First-principles data

MnNiZn₆ in No. 139; MGGAC; net magnetic moment μ: 0.00 μ_B/atom
GeNi₄Si₃Zr₃ in No. 44, -3% (001) biaxial strain; MACE-MPA-0 (machine-learned potential); strain energy: 27.19 meV atom⁻¹; mean in-plane normal stress in the tension-positive convention: -10.21 GPa
Ag₂Hf₅Ta in No. 115, [001] axis strained uniaxially by -1.2%; PET-MAD-S 1.6 (machine-learned potential); strain energy: 1.840 meV atom⁻¹; stress along the uniaxial loading direction (positive for tension): -2.493 GPa
Cl₆FeMg in No. 148, spins antiparallel between neighbouring (0001) planes; DFT (PBEsol); average volume per atom: 20.0 Å3/atom
BaPbTiNbO6 in I4/mmm, at 1.5 GPa; PBEsol+DMFT; maximum dynamically screened moment of a d shell in the paramagnetic state: 0.159 Bohr magnetons; maximum instantaneous local moment of a d shell: 1.453 Bohr magnetons; quasiparticle mass renormalization: 1.221
2H-CrCuO₂, spin-parallel state; DFT (PBEsol); a-axis length: 2.964 Å; lattice parameter c: 11.31 Å; calculated density: 5.693 g/cm³; nearest-neighbor distance averaged over all atoms: 1.870 Å; vs experiment: CrCuO2 (P63/mmc): a = 2.974, c = 11.4 Å (diffraction)
Ag₃RhSc₄ in No. 123; DFT (PBEsol); theoretical band-gap energy: 0.00 eV
AlIn₅P₄Sb₂ in No. 156; PET-OMAD-S (machine-learned potential); lowest zone-center optical phonon frequency (negative if imaginary): 23.60 cm^-1